Task: estimate the SevenNet-0 (machine-learned potential) result for Nb$_2$W (space group Fmmm, no. 69).
Answer: frequency of the lowest Γ-point optical mode (negative values denote imaginary frequencies) 76.33 cm⁻¹

Task: estimate the HSE06@PBE result for ordered Sn$_{0.5}$Ge$_{0.5}$O$_2$ (space group Cmmm, no. 65) (uniaxially strained by +2.4% along [010], zero transverse strain).
Answer: theoretical minimum direct energy gap 2.613 eV

Task: estimate the r²SCAN result for Al$_2$Nb$_8$C$_3$N$_3$ (space group P$\bar{3}$m1, no. 164).
Answer: theoretical band gap E$_g$ 0.00 eV

Q: What does PET-MAD-S 1.6+D3(BJ) (machine-learned potential) give for WMoS2Se2 (space group P3m1) (-4.5% biaxial strain in the (0001) plane)?
A: The strain energy per atom is 63.92 meV per atom and the mean in-plane stress σ$_∥$ (positive = tensile) is -12.41 GPa.

Q: What does HSE06@PBE give for Ruddlesden-Popper ZrSr$_2$O$_4$ (space group I4/mmm, no. 139) (uniaxial [110] strain of +0.5%)?
A: The theoretical band gap E$_g$ is 5.12 eV.

Task: estimate the GGA-PBEsol result for GaInPtLi (space group F$\bar{4}$3m, no. 216).
Answer: ΔE$_f$ -0.55 eV atom⁻¹

Q: What does rev-vdW-DF2 give for NbReSe4 (space group P-6m2)?
A: The mass density is 7.848 g/cm3, the average distance from each atom to its closest neighbor is 2.565 Å, the unit-cell parameter a is 3.414 Å, the c-axis lattice parameter is 12.47 Å and the average nearest-neighbor distance at the 3-coordinate Se site is 2.565 Å.

Q: What does GGA-PBEsol give for NiCoB (space group Fmmm, no. 69) ((100)-plane biaxial strain: -1.2%)?
A: The magnetization M is 0.17 μB/atom.

Task: estimate the GGA-PBEsol result for D022 Pd$_3$Nb (space group I4/mmm, no. 139) ((100)-plane biaxial strain: +1.2%).
Answer: DOS within ~0.2 eV of E$_F$ 0.470 states/eV per atom, avg. Fermi velocity v$_F$ 4.552 10⁵ m/s, strain energy per atom 3.258 meV per atom and mean in-plane stress σ$_∥$ (positive = tensile) 2.967 GPa

Q: What does GGA-PBEsol give for alpha-AlF$_3$ (space group R$\bar{3}$c, no. 167)?
A: The average volume per atom is 11.0 Å3/atom.
As measured, it has a volume of 10.92 Å³/atom (diffraction).

Task: estimate the GFN1-xTB (tight binding) result for 2H-Si$_{0.5}$Ge$_{0.5}$.
Answer: energy difference ΔE with respect to the I$\bar{4}$m2 phase -407.3 meV per atom

Task: estimate the PBE+D3 result for LuCsS$_2$ (space group R$\bar{3}$m, no. 166).
Answer: theoretical band gap E$_g$ 2.25 eV

Task: estimate the rSCAN result for MoP (space group P$\bar{6}$m2, no. 187).
Answer: DOS within ~0.2 eV of E$_F$ 0.381 states/eV per atom and avg. Fermi velocity v$_F$ 6.295 10⁵ m/s

Q: What does SCAN give for Ni$_3$CoGe$_2$Si$_2$ (space group Pm, no. 6)?
A: The DOS within ~0.2 eV of E$_F$ is 0.281 states/eV per atom.

Q: What does rVV10 give for Zn$_5$Ge$_3$O$_8$ (space group Cm, no. 8)?
A: The DOS within ~0.4 eV of E$_F$ is 0.062 states/eV per atom.

Q: What does r²SCAN give for rhombohedral In$_2$O$_3$ (remark: doubtful: it includes the strain energy of another functional's geometry)?
A: The energy difference ΔE with respect to the Ia$\bar{3}$ phase is 20.53 meV per atom.

Task: estimate the CHGNet 0.3.0 (machine-learned potential) result for Zn$_2$MgO$_3$ (space group P3m1, no. 156) ((0001)-plane biaxial strain: -3%, cell clamped out of plane).
Answer: strain energy per atom 19.84 meV per atom and mean in-plane stress σ$_∥$ (positive = tensile) -9.155 GPa

Q: What does GGA-PBE give for AlGa$_5$P$_6$ (space group Cm, no. 8) ((001)-plane biaxial strain: -1%) (remark: doubtful)?
A: The electron effective mass is 0.38 m_0.

Q: What does LDA give for GaAl2BN4 (space group Cm)?
A: The theoretical minimum direct energy gap is 3.254 eV.

Q: What does LAK give for BeNi (space group Pm-3m) (-0.8% biaxial strain in the (001) plane)?
A: The DOS within ~0.2 eV of E$_F$ is 0.424 states/eV per atom, the avg. Fermi velocity v$_F$ is 4.657 10⁵ m/s, the strain energy per atom is 0.374 meV per atom and the mean in-plane stress σ$_∥$ (positive = tensile) is -1.143 GPa.

Task: estimate the GLLB-SC result for cubic Si$_3$N$_4$.
Answer: theoretical band gap E$_g$ 5.78 eV
In the lab, it shows a band gap of 4.8 eV (cubic spinel, powder, soft X-ray absorption and emission spectroscopy).

Task: estimate the GFN1-xTB (tight binding) result for Al$_4$Ga$_4$P$_7$As (space group P3m1, no. 156) (uniaxial [0001] strain of -1%).
Answer: strain energy per atom 0.891 meV per atom and uniaxial tensile stress (negative in compression) -1.268 GPa

Task: estimate the r²SCAN result for V4AlTe8 (space group F-43m) (on the lattice of Nb4AlTe8) (remark: doubtful).
Answer: DOS within ~0.4 eV of E$_F$ 0.372 states/eV per atom and spin polarization near E$_F$ 85.64 %

Task: estimate the revTPSS result for AlInSc$_2$N$_4$ (space group P2/m, no. 10) (remark: doubtful).
Answer: hole effective mass m$_h$* harmonically averaged over directions 0.446 m_0

Q: What does GGA-PBEsol give for lonsdaleite-type Sn?
A: The average distance from each atom to its closest neighbor is 2.819 Å, the unit-cell parameter a is 4.599 Å, the c-axis lattice parameter is 7.558 Å and the average nearest-neighbor distance at the 4-coordinate Sn site is 2.822 Å.

Task: estimate the RPBE result for CuAgCl$_2$ (space group P3m1, no. 156).
Answer: frequency of the lowest Γ-point optical mode (negative values denote imaginary frequencies) 18.98 cm⁻¹

Q: What does PBE+D3(BJ) give for Al$_2$GaInS$_6$ (space group Pm, no. 6)?
A: The hole effective mass m$_h$* harmonically averaged over directions is 0.963 m_0.

Q: What does r²SCAN give for Cs2Sb2Ni2O7 (space group P-3m1)?
A: The magnetization M is 0.00 μB/atom.

Task: estimate the vdW-DF-C09 result for Li$_2$O (space group Pn$\bar{3}$m, no. 224).
Answer: average volume per atom 12.4 Å3/atom
In the lab, Li2O (Fm-3m) shows a volume of 8.26 Å³/atom (diffraction).

Q: What does PET-MAD-S 1.6 (machine-learned potential) give for CsSnBr2I (space group Amm2)?
A: The average volume per atom is 42.2 Å3/atom.

Q: What does GGA-PBEsol give for GdBaSi$_4$ (space group Immm, no. 71) ((010)-plane biaxial strain: +2%)?
A: The unit-cell parameter a is 3.988 Å, the cell parameter along the b axis is 7.287 Å, the c-axis lattice parameter is 9.194 Å, the mass density is 5.058 g/cm3, the average distance from each atom to its closest neighbor is 2.648 Å and the distance from gadolinium to the closest atom in its first coordination shell is 3.155 Å.

Task: estimate the PET-MAD-S 1.6 (machine-learned potential) result for Mo (space group Im-3m).
Answer: shear modulus (VRH average) 102.1 GPa, Hill-averaged Young's modulus 256.1 GPa, single-crystal elastic constant C11 309.4 GPa, single-crystal elastic constant C12 106.3 GPa, single-crystal elastic constant C44 102.4 GPa and Poisson's ratio (Voigt–Reuss–Hill average) 0.255
In the lab, Mo (Im-3m) shows a shear modulus of 119.49 GPa (298 K), a Young's modulus of 324 GPa (bcc, 298 K), a C11 of 463.7 GPa (bcc, 298 K), a C12 of 176 GPa (single crystal, 293 K, ultrasonic), a C44 of 110 GPa (bcc) and a Poisson's ratio of 0.3.